Calculations on delafossite CuAlO2 (R-3m) with LDA (remark: of the electrons alone, at long wavelengths) yield a refr. index of 2.39 and a Δn of 0.372.
As measured, Li2B4O7 (I41cd) has a refractive index of 1.6088 (single crystal, at 632.82 nm, in the basal plane, 298 K) and a size of the birefringence of 0.055 (at 1014 nm). Calculations on Li2B4O7 (I41cd) with PBEsol (remark: of the electrons alone, at long wavelengths) yield a refr. index of 1.62 and a Δn of 0.0587.
Experiment gives PbF2 (Fm-3m) a refractive index of 1.7722 (at 550 nm, 293 K). Calculations on beta-PbF$_2$ with revPBE (remark: of the electrons alone, at long wavelengths) yield a refr. index of 1.79 and a Δn of 0.000.
Calculations on K2Mo2O7 (P-1) with revPBE (remark: it relaxed far from the starting structure; of the electrons alone, at long wavelengths) yield a refr. index of 1.69 and a Δn of 0.216.
Calculations on α-BiNbO$_4$ with r2SCANh (remark: of the electrons alone, at long wavelengths) yield a refr. index of 2.28 and a Δn of 0.0654.
Calculations on Nd2Ti2O7 (P21) with revPBE+D3 (remark: of the electrons alone, at long wavelengths) yield a refr. index of 2.34 and a Δn of 0.118.
Experiment gives BaF2 (Fm-3m) a refractive index of 1.46 (infrared optical material). Calculations on cubic BaF$_2$ (No. 225) (based on the r2SCAN crystal structure) with r2SCAN with independent particles and HSE06's gap, at 589 nm yield a refr. index of 1.51 and a Δn of 0.000.
Calculations on green phase BaSm$_2$CuO$_5$ (structure relaxed with r2SCAN+rVV10) with HSE06 (remark: on the structure from r²SCAN+rVV10, of the electrons alone, at long wavelengths) yield a refr. index of 2.08 and a Δn of 0.0651.
With BLYP, we obtain for Sr2YNbO6 (P21/c) (remark: of the electrons alone, at long wavelengths) a refr. index of 2.12 and a Δn of 0.0116.
In experiments on PbO (P4/nmm), the refractive index is 2.61 (litharge, average index) and the size of the birefringence is 0.13 (litharge, at 671 nm, ordinary minus extraordinary index, Li light). With B3LYP, we obtain for PbO (P4/nmm) (remark: it relaxed far from the starting structure; of the electrons alone, at long wavelengths) a refr. index of 1.96 and a Δn of 0.221.
Measurements on ZnTe (F-43m) find a refractive index of 2.8 (zincblende, at 1030 nm). With r2SCAN+rVV10 with independent particles and r2SCAN+rVV10's gap, we obtain for ZnTe (F-43m) (on the r2SCAN+rVV10 structure) (remark: at long wavelengths) a refr. index of 2.85 and a Δn of 0.000.
With r2SCAN0, we obtain for beta-Ag$_2$MoO$_4$ (remark: of the electrons alone, at long wavelengths) a refr. index of 2.00 and a Δn of 0.000.
With PBE, we obtain for α-Li$_3$BO$_3$ (remark: of the electrons alone, at long wavelengths) a refr. index of 1.62 and a Δn of 0.0805.
Calculations on orthorhombic Bi$_2$S$_3$ with PBE (remark: of the electrons alone, at long wavelengths) yield a refr. index of 3.49 and a Δn of 0.700.
Measurements on CdO (Fm-3m) find a refractive index of 2.49 (at 671 nm, lithium light). Calculations on rock salt CdO with r2SCAN+D3 (remark: of the electrons alone, at long wavelengths) yield a refr. index of 2.40 and a Δn of 0.000.
Calculations on orthorhombic CuGeO$_3$ (r2SCAN+U+rVV10 relaxed structure) with r2SCAN+U+rVV10 with independent particles and G0W0's gap, at long wavelengths yield a refr. index of 1.89 and a Δn of 0.133.
With RPBE, we obtain for columbite-type MgNb$_2$O$_6$ (remark: of the electrons alone, at long wavelengths) a refr. index of 2.19 and a Δn of 0.217.
With LDA, we obtain for chalcopyrite ZnSnP$_2$ (No. 122) (remark: of the electrons alone, at long wavelengths) a refr. index of 3.56 and a Δn of 0.0114.
Calculations on SrGa2O4 (P21/c) with PBE+D3 (remark: of the electrons alone, at long wavelengths) yield a refr. index of 1.85 and a Δn of 0.0454.
Calculations on Mn1 Nb2 O6 (No. 60) with LDA (remark: of the electrons alone, at long wavelengths) yield a refr. index of 3.21 and a Δn of 0.208.
When PbSe (Fm-3m) is measured, the refractive index is 4.64 (at 826.6 nm). Calculations on rock salt PbSe with revPBE (remark: of the electrons alone, at long wavelengths) yield a refr. index of 4.30 and a Δn of 0.000.
Experimentally, LiIO3 (P63) has a refractive index of 1.883 (hexagonal, at 633 nm) and a size of the birefringence of 0.1406 (α, single crystal, at 1060 nm). With r2SCAN with spin-orbit coupling, by independent particles and with the shift to HSE06's gap, at 589 nm, we obtain for hexagonal LiIO$_3$ (based on the r2SCAN crystal structure) a refr. index of 1.97 and a Δn of 0.231.
Measurements on RbI (Fm-3m) find a refractive index of 1.65 (rocksalt, single crystal). Calculations on rock-salt RbI (Fm-3m) (on the r2SCAN+rVV10 structure) with r2SCAN+rVV10 with independent particles and HSE06's gap, at 589 nm yield a refr. index of 1.73 and a Δn of 0.000.
In experiments on CaMoO4 (I41/a), the refractive index is 1.97 (powellite, at 589 nm, anisotropic crystal) and the size of the birefringence is 0.011 (powellite, at 589 nm). Calculations on scheelite-type CaMoO$_4$ (No. 88) with PBE+U (remark: of the electrons alone, at long wavelengths) yield a refr. index of 1.97 and a Δn of 0.00401.